| crystal | symmetry | system | method | remark | result | expt. |
|---|---|---|---|---|---|---|
| Li2ZnGe | F-43m | (110) surface, 4.3 Å film | DFT (PBEsol) | - | surface energy 0.68 J/m2 | - |
| TaSnSe4 | P-3m1 | substitutional Sb on the Sn site (Sb_Sn), 1/4 substitution | PBE+D3(BJ) | - | lattice constant a 3.645 Å; lattice constant c 12.18 Å; mean distance from the doped site to its 6 nearest neighbours 2.720 Å; change in volume per atom 0.556 % | - |
| aluminum nitride (AlN) | - | 2D sheet | DFT (PBEsol) | - | calculated band gap 2.97 eV | - |
| InGaTe2 | R-3m | neutral Te vacancy defect (Vac_Te), 28 atoms per supercell, pure elements as reference | PW91 | doubtful: it includes the strain energy of another functional's geometry | formation energy 1.68 eV | - |
| Cu2InAl3(110) surface | Fmm2 | 8.8 Å slab | DFT (PBE) | - | mean distance to the nearest neighbour 2.549 Å; distance between the film's outermost nuclei 7.268 Å; shortest distance between two atoms 2.464 Å | - |
| NaLaOSe(11-20) surface | R3m | 12.0 Å slab | DFT (PBE) | - | ionization energy 4.13 eV | - |
| Ta2O5 | Cmmm | - | vdW-DF2 | - | calculated widest gap near the Fermi level 2.154 eV; calculated gap between filled and empty levels 2.154 eV | Ta2O5 (phase not stated): band gap = 4.0 eV |
| TiMoSe2Te2 | P-6m2 | substitutional Br on the Se site (Br_Se), -0.8% biaxial strain in the (0001) plane (indexed on the ordered cell), 1 in 8 | PBE+D3(BJ) | - | substitution energy 0.89 eV | - |
| Ge5C | P3m1 | - | DFT (r2SCAN) | - | density of states within about 0.2 eV of the Fermi level 0.072 states/eV per atom | - |
| Ba3PbS4O12 | Pm | - | DFT (LDA) | doubtful: it includes the strain energy of another functional's geometry | energy of mixing from PbSO3 and BaSO3 in the Pnma structure 0.783 meV/atom | - |
| rock-salt YN | Fm-3m | (001) surface, 9.7 Å film | BLYP | - | calculated band gap 0.35 eV | bulk YN (Fm-3m): band gap = 1.5 eV |
| NiAs-type platinum monobismuthide(11-20) surface | - | 4.4 Å slab | DFT (PBE) | - | work function 3.47 eV | - |
| Mn2STe(11-20) surface | R3m | 8.3 Å slab | DFT (PBE) | - | surface energy 0.29 J/m2 | - |
| MgSc2Ga2(100) surface | P4/mbm | 14.5 Å slab | DFT (PBEsol) | - | mean distance to the nearest neighbour 2.714 Å; distance between the film's outermost nuclei 13.11 Å; shortest distance between two atoms 2.530 Å | - |
| NaLiCl2 | P4/mmm | - | PET-OMAD-S+D3(BJ) (machine-learned potential) | - | volume 18.4 Å³/atom | - |
| Ga3AlN2P2(010) surface | Cm | 3.5 Å slab | HSE06@PBE | - | calculated band gap 3.42 eV | - |
| InGaSe2 | P-6m2 | - | r2SCAN+D3(BJ) | - | calculated widest gap near the Fermi level 0.839 eV; calculated gap between filled and empty levels 0.839 eV | - |
| FeSi-type OsSi | P213 | - | LAK | - | calculated smallest direct gap 0.790 eV | band gap = 0.34 eV (cubic FeSi type, 300 K) |
| Nb2AsP | Imm2 | - | SevenNet-l3i5 (machine-learned potential) | - | bulk modulus 175 GPa | - |
| In2SeS | P63mc | - | PW91 | doubtful: it includes the strain energy of another functional's geometry | formation energy -0.52 eV/atom | - |
| B2CTe | P3m1 | 2D sheet, 2-layer-thick film | rev-vdW-DF2 | doubtful: differences from other cells or methods may come from unequal k-meshes, smearings or other settings | mean distance to the nearest neighbour 1.805 Å; height between the outermost atoms 9.370 Å; mean spacing of the layers 6.247 Å | - |
| MgZn2O3 | C2/m | - | mBJ | - | calculated widest gap near the Fermi level 3.516 eV; calculated gap between filled and empty levels 3.516 eV | MgZn2O3 (alloy, P63mc): band gap = 3.99 eV (film, optical transmission) |
| PtCoO2 delafossite | - | substitutional Ag on the Co site (Ag_Co), 1/7 substitution | DFT (PBEsol) | - | density of states within about 0.4 eV of the Fermi level 0.426 states/eV per atom; spin polarisation near the Fermi level -5.52 %; net spin moment of the cell 1.625 μB; largest spin moment on one atom 0.430 μB | - |
| GaAl4P5(100) surface | I-4 | 4.3 Å slab | HSE06@PBE | - | electron affinity 4.92 eV | - |